Calculated properties

Q: What does LDA give for a neutral Mg interstitial in MgYSn2 (space group I-42m) (32-atom cell, from the pure elements) (remark: doubtful: it includes the strain energy of another functional's geometry)?
A: The E_f is 0.74 eV.

Task: estimate the r²SCAN+rVV10 result for the Ga(Si) defect (site 2 of 5) in GeSi5 (space group P-6m2, no. 187) (site fraction 1/40) (remark: doubtful: the moment doesn't fit the electron count, so bands are partly filled on this k-mesh).
Answer: theoretical max. energy gap near EF 0.218 eV and theoretical highest occupied to lowest unoccupied eigenvalue gap 0.000 eV

Q: What does PBEsol give for the Si(Ge) defect in wurtz-stannite Ag2CdGeS4 (site fraction 1/4)?
A: The theoretical max. energy gap near EF is 0.656 eV and the theoretical highest occupied to lowest unoccupied eigenvalue gap is 0.656 eV.
Experimentally, undoped Ag2CdGeS4 (Pna21) has a band gap of 2.32 eV (UV/vis/NIR diffuse reflectance).

Task: estimate the PBEsol result for Ge substituting for Sn in Ca3ZnAl3Sn2 (space group P31m) (1 in 12).
Answer: ΔE_sub -0.13 eV

Task: estimate the HSE06 result for Mn4Al3Zn (space group I4/mmm).
Answer: net spin moment 1.95 Bohr magnetons per atom

Q: What does PET-MAD-S 1.6 (machine-learned potential) give for the V(W)^0 defect (site 3 of 3) in NbRu3Ta5W3 (space group Pm, no. 6) (24 atoms per supercell, pure elements as reference)?
A: The E_f is 2.38 eV.

Task: estimate the MACE-MPA-0 (machine-learned potential) result for Ca5MgS6 (space group C2/m, no. 12).
Answer: Hill shear modulus 38.67 GPa, Young's modulus E in the Hill approximation 94.77 GPa, isotropic Poisson ratio (VRH) 0.226, longitudinal sound speed in the polycrystalline material 6.519 km s⁻¹, aggregate shear-wave velocity VS 3.881 km s⁻¹ and Debye temperature derived from elastic moduli 453.2 K

Task: estimate the PBEsol result for the Cu(Au)^0 defect (next to 2 Au and 10 Cu) in Au3Cu7 (space group P-1, no. 2) (supercell size: 30 atoms, chemical potential limit: Cu-rich).
Answer: E_f 0.09 eV